Calculated properties

| compound | space group | case | functional | remark | result | lab value |
|---|---|---|---|---|---|---|
| 2H-lead iodide | - | - | CHGNet 0.3.0+D3(BJ) (machine-learned potential) | doubtful: it relaxed to a cell whose proportions differ from the given one's by over 8% | volume 41.9 Å³ per atom | volume 41.79 Å³/atom (diffraction) |
| Al2In2BP5(010) slab | Cm, No. 8 | 5.8 Å film | GGA-PBE | - | surface energy 0.70 J/m² | - |
| InAl3O6 | R3, No. 146 | Ga(Al) (site 1 of 3), 1 in 12 | GGA-PBE | - | lattice constant a 5.020 Å; lattice constant c 13.47 Å; mean distance from the doped site to its 6 nearest neighbours 2.018 Å; change in volume per atom 0.701 % | - |
| KNaTe(001) slab | Pnma, No. 62 | 13.9 Å film | r²SCAN | - | ionization potential 3.63 eV | - |
| TiAl4(11-20) slab | R-3m, No. 166 | 8.8 Å film | PW91 | doubtful: it includes the strain energy of another functional's geometry | surface energy 1.17 J/m² | - |
| RbKCl2(110) slab | P4/mmm, No. 123 | 9.8 Å film | GGA-PBE | - | surface energy 0.11 J/m² | - |
| costibite cobalt antimony sulfide | Pmn21, No. 31 | - | r²SCAN | - | density of states within about 0.2 eV of the Fermi level 0.082 states/eV per atom | - |
| Ti2SiGe | Cmmm, No. 65 | - | MACE-MPA-0 (machine-learned potential) | - | formation energy -0.49 eV per atom | - |
| NbSiC2 | P3m1, No. 156 | neutral V(Nb) (site 2 of 2), 32-atom cell, from the pure elements | SCAN | doubtful: it includes the strain energy of another functional's geometry | formation energy 3.85 eV | - |
| Li3GaAl2O6 | C2/m, No. 12 | Pb(Al), 1 in 6 | DFT-LDA | doubtful: the moment doesn't fit the electron count, so bands are partly filled on this k-mesh | calculated widest gap near the Fermi level 2.229 eV; calculated gap between filled and empty levels 0.000 eV | - |
| AlGa3Sb4 | P-43m, No. 215 | Zn(Al), 1 in 4 | GGA-PBE | - | lattice constant a 6.205 Å; mean distance from the doped site to its 4 nearest neighbours 2.645 Å; change in volume per atom -0.520 % | - |
| InGaSb2(11-20) slab | P3m1, No. 156 | 4.5 Å film | DFT-LDA | doubtful: it includes the strain energy of another functional's geometry | surface energy 0.44 J/m² | - |